Crystal; Symmetry; System; Theory; Remark; Result; measured
Tl3Ga3SeS2Te3; P1; at 1 GPa; rVV10; -; lowest zone-centre optic mode frequency (negative when imaginary) 26.74 cm^-1; -
Zr₄AsP₃Te₂Se₂; P1; -; HSE06; -; E_f -1.14 eV/atom; -
La3AlO; Pm-3m; +3.38% shear strain between [110] and [001]; PBEsol; -; electron-phonon resistivity at 300 K 20.9 μΩ cm; -
β-Cu2HgI4; I-42m; -3% uniaxial strain along [001]; MACE-MPA-0+D3(BJ) (machine-learned potential); without LO-TO splitting; highest Γ-point phonon frequency 135 cm^-1; -
MnSbO₂I; P2₁/m; -; PBEsol; not the ground state; average Mn-site bond length (4 nearest neighbors) 2.144 Å; -
MgPb₂SSe₂; Imm2; +1.5% axial strain along [100] at fixed cross-section; M11; -; computed Eg 5.41 eV; -
NiAs-type SnAu; -; -; HSE06; without LO-TO splitting; highest Γ-point phonon frequency 158 cm^-1; -
rocksaline MoMgN₂; -; +1.5% biaxial strain parallel to (101̄0); rev-vdW-DF2; -; V/N 9.9 Å³ per atom; unstrained MoMgN2 (P63/mmc): volume 9.68 Å³/atom (298 K, diffraction)
Ta2Si3C4Ge; R3m; at 6 GPa; optB88-vdW; -; DOS near EF (about ±0.2 eV) 0.292 states/eV per atom; -
TlNa₂PSe₄; I4̄2m; at 2 GPa; AM05; -; V/N 26.3 Å³ per atom; -
chromium tetraboride (CrB₄); Immm; -1.6% biaxial strain parallel to (001); HSE06; -; lowest zone-centre optic mode frequency (negative when imaginary) 420.8 cm^-1; -
FeRbSe₂; C2/c; +0.8% biaxial strain parallel to (010); r²SCAN; -; "frequency of the highest optical mode at Γ in the computed cell 297.0 cm^-1; largest on-site spin moment 3.445 μ_B; energy relative to the unstrained structure 0.565 meV atom⁻¹; mean in-plane stress (negative in compression) 0.366 GPa"; unstrained FeRbSe2 (C2/c): ordered moment 2.66 μB (for Fe, moment perpendicular to chain)
AuRbCsSb; P2₁/m; -; PBEsol; without LO-TO splitting; highest Γ-point phonon frequency 178 cm^-1; -
CdNa₃F₆; R3; -; SevenNet-l3i5 (machine-learned potential); -; bulk modulus 38 GPa; -
zinc-blende CdTe; F-43m; +3% uniaxial strain along [001]; PBEsol; -; computed minimum direct band gap 0.574 eV; unstrained CdTe (F-43m): band gap 1.45 eV (298 K)
nickel oxide (NiO); R3̄m; under uniaxial strain of -0.75% in the [112̄0] direction; PBEsol; -; "lattice constant a 2.922 Å; lattice parameter c 7.113 Å; theoretical density 7.109 g cm⁻³; mean NN distance 2.057 Å; shortest Ni–neighbor distance in the first coordination shell 2.057 Å; d_max from Ni to its first coordination shell 2.062 Å"; "unstrained NiO (NaCl type, rhombohedrally distorted, R-3m): a = 4.18 Å; unstrained NiO (trigonal, R-3m): density 6.79 g/cm³ (296 K, X-ray density)"